Calculated properties

When Fe₂Co₂Pd (I4mm) is calculated with DFT-LDA, the a-axis lattice constant is 2.700 angstrom, the c lattice constant is 15.56 angstrom, the volumetric mass density is 9.841 g/cm3, the mean nearest-neighbour distance is 2.411 angstrom, the shortest Co–neighbor distance in the first coordination shell is 2.336 angstrom and the maximum first-shell bond length around cobalt is 2.768 angstrom. We ran DFT (PBE) on α-strontium disilicide and found that its a-axis lattice constant is 6.565 angstrom, its volumetric mass density is 3.376 g/cm3 and its mean nearest-neighbour distance is 2.692 angstrom. Experimentally, it has a = 6.535 Å (diffraction) and a density of 3.35 g/cm³ (cubic). When InGaO3 (R-3) (-1.6% biaxial strain in the (0001) plane) is calculated with DFT (PBEsol), the a-axis lattice constant is 5.158 angstrom, the c lattice constant is 14.32 angstrom, the volumetric mass density is 7.021 g/cm3, the mean nearest-neighbour distance is 1.973 angstrom, the shortest O–neighbor distance in the first coordination shell is 1.942 angstrom and the maximum first-shell bond length around oxygen is 2.269 angstrom. We ran DFT (PBEsol) on HfTiGe2Si2 (C2) (+1.2% biaxial strain in the (001) plane) and found that its a-axis lattice constant is 5.054 angstrom, its unit-cell parameter b is 8.627 angstrom, its c lattice constant is 5.060 angstrom, its volumetric mass density is 7.432 g/cm3, its mean nearest-neighbour distance is 2.620 angstrom and its shortest Si–neighbor distance in the first coordination shell is 2.611 angstrom. When PtNi₃Si₄ (Pm) is calculated with r2SCAN meta-GGA, the a-axis lattice constant is 5.235 angstrom, the unit-cell parameter b is 3.401 angstrom, the c lattice constant is 5.720 angstrom, the volumetric mass density is 7.884 g/cm3, the mean nearest-neighbour distance is 2.301 angstrom and the conventional unit cell angle β is 90.21 degrees. We ran PBE+U on K₂Ni₃Se₄O₁₂ (C2/m) and found that its a-axis lattice constant is 16.89 angstrom, its unit-cell parameter b is 5.513 angstrom, its c lattice constant is 7.059 angstrom and its conventional unit cell angle β is 92.50 degrees. When Ba4Bi3 (I-43d) is calculated with r2SCAN meta-GGA, the a-axis lattice constant is 10.67 angstrom, the volumetric mass density is 6.433 g/cm3 and the mean nearest-neighbour distance is 3.572 angstrom. When it is measured, a = 10.55 Å (diffraction). When BST 50/50 (BaSrTi₂O₆) (P4/mmm) (-0.75% uniaxial strain along [001]) is calculated with DFT (PBE), the a-axis lattice constant is 3.996 angstrom, the c lattice constant is 7.913 angstrom, the volumetric mass density is 5.477 g/cm3, the mean nearest-neighbour distance is 2.141 angstrom, the shortest Sr–neighbor distance in the first coordination shell is 2.764 angstrom and the maximum first-shell bond length around strontium is 2.825 angstrom. We ran DFT (PBEsol) on GaAl2 (P-3m1) (-2.4% biaxial strain in the (0001) plane) and found that its a-axis lattice constant is 2.795 angstrom. We ran DFT (PBEsol) on KNaNiF₄ (I4mm) and found that its a-axis lattice constant is 3.942 angstrom, its c lattice constant is 12.37 angstrom, its volumetric mass density is 3.400 g/cm3 and its mean nearest-neighbour distance is 2.102 angstrom. We ran DFT-LDA on AgIn (P4/mmm) (+3.6% biaxial strain in the (001) plane) and found that its a-axis lattice constant is 3.149 angstrom, its c lattice constant is 3.948 angstrom, its volumetric mass density is 9.443 g/cm3, its mean nearest-neighbour distance is 2.976 angstrom, its shortest In–neighbor distance in the first coordination shell is 2.976 angstrom and its maximum first-shell bond length around indium is 3.149 angstrom. When Ti₅Te₂Se₂ (C2/m) is calculated with DFT (PBEsol), the a-axis lattice constant is 13.78 angstrom, the unit-cell parameter b is 3.539 angstrom, the c lattice constant is 9.548 angstrom, the volumetric mass density is 6.366 g/cm3, the mean nearest-neighbour distance is 2.616 angstrom and the conventional unit cell angle β is 133.0 degrees. When Y2ScNbO7 (Cm) (-1.2% biaxial strain in the (010) plane) is calculated with DFT (PBE), the a-axis lattice constant is 6.747 angstrom, the unit-cell parameter b is 9.729 angstrom, the c lattice constant is 5.432 angstrom, the volumetric mass density is 4.052 g/cm3, the mean nearest-neighbour distance is 1.976 angstrom and the shortest O–neighbor distance in the first coordination shell is 1.821 angstrom. We ran DFT (PBE) on Pb₆CdZnSe₈ (P2/m) (-3% biaxial strain in the (001) plane) and found that its a-axis lattice constant is 7.116 angstrom, its unit-cell parameter b is 4.219 angstrom, its c lattice constant is 14.58 angstrom, its volumetric mass density is 7.900 g/cm3, its mean nearest-neighbour distance is 2.893 angstrom and its shortest Zn–neighbor distance in the first coordination shell is 2.578 angstrom. When H2TeO3 (P1) is calculated with DFT (PBEsol), the a-axis lattice constant is 4.619 angstrom, the unit-cell parameter b is 5.052 angstrom, the c lattice constant is 5.942 angstrom, the volumetric mass density is 4.477 g/cm3, the mean nearest-neighbour distance is 1.249 angstrom and the shortest H–neighbor distance in the first coordination shell is 1.024 angstrom. Measurements on H2TeO3 (phase not stated) find a density of 3 g/cm³ (298 K). We ran DFT (PBEsol) on Ag₆TeSe₅ (P3m1) (-0.75% uniaxial strain along [0001]) and found that its a-axis lattice constant is 4.306 angstrom, its c lattice constant is 18.54 angstrom, its volumetric mass density is 6.524 g/cm3, its mean nearest-neighbour distance is 2.534 angstrom, its shortest Ag–neighbor distance in the first coordination shell is 2.549 angstrom and its maximum first-shell bond length around silver is 2.702 angstrom.